Computed values

[r2SCAN meta-GGA] Mn2Co4In5Ga [I4/mmm]: magnetic moment per atom = 0.9 μB/atom
[mTASK] RbVCl3 [P6_3/mmc] (remark: not the ground state): magnetic moment per atom = 0.6 μB/atom
[OFR2] Ta3Cr [P4/mmm], on the lattice of Ta3W (remark: doubtful: the cells may be in different spin or electronic states, so their differences needn't come from the stated change): magnetic moment per atom = 0.3 μB/atom
[optB88-vdW] NiWO4 [P2/c] (remark: not the ground state): magnetic moment per atom = 0.3 μB/atom
[r2SCAN meta-GGA] ScSbFe2O6 [R3] (remark: not the ground state): magnetic moment per atom = 0.8 μB/atom
[HSE06 hybrid DFT] V3HfCN3 [I4mm], on the lattice of Ti3HfCN3: magnetic moment per atom = 0.6 μB/atom
[vdW-DF-cx] Sr2YFeO6 [Fm-3m] (remark: not the ground state): magnetic moment per atom = 0.3 μB/atom
[rVV10] Ba2Au2CoO2Se2 [I4/mmm], on the lattice of Ba2Ag2CoO2Se2: magnetic moment per atom = 0.2 μB/atom
[HSE06 hybrid DFT] TiCr3N4 [Pm-3m] (remark: not the ground state): magnetic moment per atom = 1.0 μB/atom
[DFT (PBEsol)] FeCo3Al2 [P4/mmm]: magnetic moment per atom = 0.9 μB/atom
[DFT-LDA] Pt7Ni2 [P-31m], at 2.5 GPa: magnetic moment per atom = 0.3 μB/atom
[DFT (PBEsol)] TiMnIr8 [P4/m]: magnetic moment per atom = 0.3 μB/atom
[LDA+U] Cs2NiPdCoS4 [C2/m]: magnetic moment per atom = 0.2 μB/atom
[DFT (PBEsol)] MnPt3 [Pm-3m], on the lattice of MnFe3: magnetic moment per atom = 0.0 μB/atom; vs experiment: unstrained MnPt3 (Pm-3m): saturation moment per atom = 1.01 μB
[HISS] Fr2MoOBr5 [I4mm], on the lattice of Fr2MoOCl5: magnetic moment per atom = 0.1 μB/atom
[r2SCAN meta-GGA] Mn2InGa [P4/mmm]: magnetic moment per atom = 1.8 μB/atom
[HSE06 hybrid DFT] CsNdO2 [R-3m], at 4 GPa: magnetic moment per atom = 0.8 μB/atom
[PBEsol+SOC] Ti4N [Pm-3m], on the lattice of Zr4N: magnetic moment per atom = 0.0 μB/atom
[BEEF-vdW] Mn2Al2Ge [P-3m1]: magnetic moment per atom = 0.8 μB/atom
[DFT-LDA] Fe4Al3 [I4/mmm]: magnetic moment per atom = 1.2 μB/atom
[HSEsol] Mn2Ni3Cu [P4/mmm] (remark: doubtful: it relaxed to a cell whose proportions differ from the given one's by over 8%): magnetic moment per atom = 0.0 μB/atom
[r²SCAN+rVV10] Cu3As2O8 [P-1] (remark: not the ground state): magnetic moment per atom = 0.2 μB/atom
[HSE06 hybrid DFT] FeNi2HgN [P4/mmm] (remark: doubtful): magnetic moment per atom = 0.4 μB/atom
[HSE06 hybrid DFT] LaRuBiO6 [P312]: magnetic moment per atom = 0.2 μB/atom
[PBEsol+SOC] Ag3CeBi2 [P-3m1]: magnetic moment per atom = 0.2 μB/atom
[PBEsol+SOC] BaVNiP2 [I-4m2], +1.6% biaxial strain in the (110) plane: magnetic moment per atom = 0.2 μB/atom
[rVV10] B2 MnPd [Pm-3m], +3.6% shear strain between [110] and [001] (remark: not the ground state): magnetic moment per atom = 2.2 μB/atom
[r²SCAN+D3(BJ)] SrTiF5 [C2/c], at 6 GPa: magnetic moment per atom = 0.1 μB/atom
[DFT (PBEsol)] CrNiP [P-62m]: magnetic moment per atom = 0.4 μB/atom; vs experiment: CrNiP (Pnma): net moment = 0.272 μB/atom (with 9.7% by weight of a second CrNiP phase, at 4.2 K, from an Arrott plot of magnetisation, on a polycrystal)
[HSE06 hybrid DFT] NiCo2In3 [P4/mmm]: magnetic moment per atom = 0.6 μB/atom
[DFT-LDA] K2RuBr6 [Fm-3m]: magnetic moment per atom = 0.2 μB/atom
[rVV10] TiSTe [P-6m2], on the lattice of MoSTe (remark: doubtful): magnetic moment per atom = 0.0 μB/atom